Calculated properties

At the r²SCAN level, Cd₂Te₅Zn₃ (I4̄m2, no. 119) shows a volume of 31 Å3/atom.

At the LAK level, TiSi2-type Al₂Ru (-0.75% uniaxial strain parallel to [010]) shows a volume of 14 Å3/atom.

At the MACE-MPA-0+D3(BJ) (machine-learned potential) level, AsIn₄PSb₂ (R3m, no. 160) shows a bulk modulus K of 51 GPa.

At the PBEsol+DMFT level, SrCaTi2F10 (C2) shows a max. long-lived d moment (PM state) of 0.983 μB and a maximum equal-time d-shell moment of 1.214 μB.

At the RS-DDH level, BeSe₂Zn (P3m1, no. 156) (-1.5% uniaxial strain parallel to [0001]) shows a calculated min. direct gap of 3.531 eV.

According to PBEsol, Al₂Cu₂Pt (Cm, no. 8) has a volume of 13 Å3/atom.

At the rVV10 level, CClF₃ (Cmc2₁, no. 36) (P = 2 GPa) (remark: without LO-TO splitting) shows a highest-frequency Γ mode without LO–TO splitting of 1081 cm⁻¹.

According to PBEsol, FePd₂Pt (Fmmm, no. 69) has a magnetization M of 1.0 μB per atom.

At the PBEsol level, GaAlP2 (P-4m2) (at 1.5 GPa) (remark: without LO-TO splitting) shows a highest-frequency Γ mode without LO–TO splitting of 444 cm⁻¹.

At the DSH level, Br₆SnZn (R3̄, no. 148) shows a calculated min. direct gap of 2.432 eV.

At the CAM-B3LYP level, chalcopyrite CuInS₂ shows a calculated bandgap energy of 3.8 eV. Experiment gives it a band gap of 1.53 eV (chalcopyrite, single crystal, 300 K, spectroscopic ellipsometry).

According to r²SCAN, IrRh₂Zn (Cmmm, no. 65) has a DOS within ~0.2 eV of EF of 0.798 states/eV per atom, a mean magnitude of the group velocity on the Fermi surface of 4.789 10⁵ m/s, an arithmetic mean of the Voigt and Reuss shear moduli of 118.0 GPa, an aggregate Young's modulus Y (VRH) of 307.3 GPa, a Poisson's ratio νH in the Hill approximation of 0.303 and a longitudinal acoustic velocity (polycrystalline average) of 5.458 km s⁻¹.

According to r²SCAN, RbMg4P2As (P4/mmm) (+1.2% uniaxial strain along [100]) (remark: without LO-TO splitting) has a highest-frequency Γ mode without LO–TO splitting of 357 cm⁻¹.

According to HSE06, PtRuScZr (F4̄3m, no. 216) (+2% (001) biaxial strain) (remark: doubtful) has an E_strain of -2.446 meV/atom.

At the r²SCAN level, O₂PbV (R3̄m, no. 166) shows a magnetization M of 0.5 μB per atom.

According to PET-MAD-S 1.6 (machine-learned potential), HfZrAl4 (F-43m) has a lowest Γ-point phonon frequency excluding acoustic modes (imaginary reported as negative) of 146.6 cm⁻¹.